Calculations on BiSb3Se3Te3 in Cm with optB88-vdW yield a formation energy of -0.20 eV per atom. With MEAM (force field), we obtain for SiC in R-3m (+1.6% axial strain along [11-20] at fixed cross-section) a lowest optical phonon at the zone centre (negative if imaginary) of 323.6 cm⁻¹. Calculations on In2GaAlO6 in P-6m2 with PBEsol+D3(BJ)-ATM yield a lowest optical phonon at the zone centre (negative if imaginary) of 88.00 cm⁻¹. With DFT-PBEsol, we obtain for K2BiCPO7 in P2_1/m a lattice constant a of 5.855 Å, a lattice constant b of 7.112 Å, a lattice constant c of 9.803 Å, a density of 3.598 g/cm³, a mean distance to the nearest neighbour of 1.700 Å and a β of the conventional cell of 91.12 °. With WC, we obtain for W3VO8 in C2/m (using the Ti3VO8 cell parameters) a density of states within about 0.4 eV of the Fermi level of 0.651 states/eV per atom. With PBE+D3(BJ), we obtain for Sn4Se5S3 in P3m1 an electron effective mass of 0.30 electron masses. Calculations on GeSi2O6 in C2 with DFT-PBEsol yield a volume of 13.1 Å³ per atom. With SevenNet-0 (machine-learned potential), we obtain for GeSi2 in P-3m1 ((0001)-plane biaxial strain: -1%) an energy relative to the unstrained cell of 2.000 meV/atom and a mean in-plane stress, positive in tension of -1.521 GPa. Calculations on Mg3ZnS4 in C2/m with DFT-r2SCAN yield an electron effective mass of 0.35 electron masses. With DFT-r2SCAN, we obtain for KTaO3 in Pm-3m (-4.5% uniaxial strain parallel to [111]) an energy relative to the unstrained cell of 23.06 meV/atom and a uniaxial stress, positive in tension of -12.87 GPa. With GLLB-SC, we obtain for BaAg2SnS4 in I222 a theoretical band gap of 1.40 eV. In the lab, it shows a band gap of 1.77 eV (powder, UV-Vis-NIR diffuse reflectance). With DFT-PBEsol, we obtain for AlGaMgO4 in R3m (at a pressure of 6 GPa) a lattice constant a of 3.117 Å, a lattice constant c of 25.01 Å, a density of 4.380 g/cm³, a mean distance to the nearest neighbour of 1.908 Å, a shortest distance from Al to its first shell of neighbours of 2.008 Å and a longest distance from Al to its first shell of neighbours of 2.014 Å. Calculations on W2Se3Te in P-3m1 with PBE+D3(BJ) yield a density of 9.695 g/cm³, a mean distance to the nearest neighbour of 2.571 Å, a lattice constant a of 3.333 Å and a lattice constant c of 26.07 Å. Calculations on Ba3SnTi2O9 in P4/mmm ((100)-plane biaxial strain: -1%) with CHGNet 0.3.0 (machine-learned potential) yield a volume of 13.5 Å³ per atom. With DFT-PBE, we obtain for epsilon-VPO5 in Cc (remark: doubtful: it includes the strain energy of another functional's geometry) an energy relative to the C2/c structure of -72.16 meV/atom. With PW91, we obtain for antiperovskite Mn3AlC (using the Mn3ZnC cell parameters) a density of states within about 0.2 eV of the Fermi level of 0.902 states/eV per atom, a spin polarisation near the Fermi level of -39.66 % and a largest spin moment on one atom of 1.418 μB. Experiment gives unstrained Mn3AlC (perovskite type, Pm-3m) an ordered moment of 1.25 μB (for Mn).